Computed values

PBE gives tetragonal CdZnTe2 (P-4m2) (ε_[100] = -1%, uniaxial) an elastic strain energy of 0.370 meV per atom and a tension-positive uniaxial stress of -0.414 GPa.
HSE06@PBE gives monoclinic GeSiN2O (Cm) (ε_[010] = +1.5%, uniaxial) a computed band gap of 4.7 eV.
PBE+D3 predicts that tetragonal Cs2BaPbBr6 (P4/mmm) has a hole effective mass (harmonic mean over directions) of 0.299 m_e.
PBE predicts that monoclinic Cu2NCl (C2) (remark: doubtful: it includes the strain energy of another functional's geometry) has an enthalpy of formation of 0.4 eV per atom.
PBEsol gives rhombohedral MgCu4S4Se (R3m) a density of states N(E) averaged over approximately EF ± 0.2 eV of 0.727 states/eV per atom.
HSE06 gives CrAlO2Cl2 (Pmm2) a maximum site-projected spin moment of 2.930 μB.
PBE gives monoclinic Al4PAs3 (Pc) an enthalpy of formation of -0.5 eV per atom.
optB88-vdW predicts that NaCl-type GaTe has a density of states N(E) averaged over approximately EF ± 0.2 eV of 0.452 states/eV per atom.
rev-vdW-DF2 gives monoclinic TaNb3P4 (C2) (-1.5% [100] uniaxial strain, lateral dimensions fixed) an elastic strain energy of 5.184 meV per atom and a tension-positive uniaxial stress of -6.967 GPa.
rev-vdW-DF2 gives Tl4Ga4SSe7 (P3m1) (at 2 GPa) a ρ of 6.763 g/cm3, an average nearest-neighbour interatomic distance of 2.568 Å and an avg. 1NN shell distance (Tl site) of 2.660 Å.
Experimentally, unstrained MgWO4 (wolframite, P2/c) has a band gap of 4.06 eV (direct, optical absorption). HSE06@PBE predicts that wolframite-type MgWO4 (P2/c) (-3% biaxial strain parallel to (010)) has a computed band gap of 5.0 eV.
PBE gives hexagonal AuCo2Sn (P-6m2) (in the ferromagnetic phase) (remark: doubtful: it includes the strain energy of another functional's geometry) an enthalpy of formation of 0.4 eV per atom.
HSE06 gives monoclinic WCr3O12 (Pm) (fixed WMo3O12 cell) (remark: doubtful) a computed band gap of 1.7 eV.
PBEsol predicts that AlGaN2 (P3m1) has a hole effective mass (harmonic mean over directions) of 0.686 m_e.
PBE+D3(BJ) gives ReSSe (P63mc) a lowest optical-branch frequency at the BZ center (negative for an imaginary mode) of 24.84 cm-1.
LDA predicts that tetragonal ScInAlN3 (I4mm) (remark: doubtful) has an average electron effective mass of 0.30 m_e.
MS2 predicts that cubic In2O (Pn-3m) has a density of states N(E) averaged over approximately EF ± 0.2 eV of 0.516 states/eV per atom.
RPBE gives hexagonal NiAgIn (P63/mmc) a density of states N(E) averaged over approximately EF ± 0.2 eV of 0.577 states/eV per atom.
PBE predicts that K4CoBi2 (C2221) has a unit-cell edge length a of 6.178 Å, a b-axis length of 10.61 Å and a lattice parameter c of 17.34 Å.
Experimentally, ZrZn2 (Fd-3m) has a volume of 16.86 Å³/atom (diffraction). PET-OMat-S (machine-learned potential) gives cubic Laves phase ZrZn2 a mean atomic volume of 17 Å³ per atom.
PET-OMAD-S (machine-learned potential) gives tetragonal Al4PSbAs2 (I-4) (ε_biax = +2.4% in the (001) plane, all other strains zero) an elastic strain energy of 12.02 meV per atom and a mean in-plane stress σ∥ (positive = tensile) of 3.236 GPa.
PBE+U gives orthorhombic Ca2MnNiO5 (Ima2) a mean atomic volume of 12 Å³ per atom.
PET-MAD-S 1.6+D3(BJ) (machine-learned potential) gives O1-NiO2 (P-3m1) (-1% biaxial strain parallel to (0001)) an elastic strain energy of 2.604 meV per atom and a mean in-plane stress σ∥ (positive = tensile) of -4.353 GPa.
PBE predicts that trigonal LaBiSc2O6 (P3m1) has an average electron effective mass of 0.62 m_e.
PBEsol predicts that rhombohedral YInN2 (R-3m) (under an applied pressure of 4.5 GPa) has a relative volume variation of -2.439 %.
LDA gives monoclinic Nb3IrSi4 (Pm) a mean atomic volume of 15 Å³ per atom.
r2SCAN gives Ge2SeTe (Cm) (+1% biaxial strain in the (010) plane) a longest Se–neighbour distance in the first coordination sphere of 3.298 Å and an ε⊥ (normal to the (010) plane) of -0.438 %.
PBEsol predicts that LaGa2N3 (P-3m1) has a mean atomic volume of 12 Å³ per atom.
LDA gives trigonal CdSiAs2 (P3m1) (fixed PbSiAs2 cell) a density of states N(E) averaged over approximately EF ± 0.2 eV of 0.362 states/eV per atom and an average band velocity magnitude at EF of 2.897 10⁵ m/s.
PBE gives rhombohedral Cd2HfZrO6 (R3) an enthalpy of formation of -2.5 eV per atom.
PBEsol predicts that tetragonal KCrAs (P4/nmm) has a ρ of 3.432 g/cm3, an average nearest-neighbour interatomic distance of 2.700 Å, a unit-cell edge length a of 3.800 Å, a lattice parameter c of 11.12 Å and a mean Cr-site bond distance (CN = 4) of 2.446 Å.
PBE predicts that In4N3Cl3 (Cm) has a mean atomic volume of 22 Å³ per atom.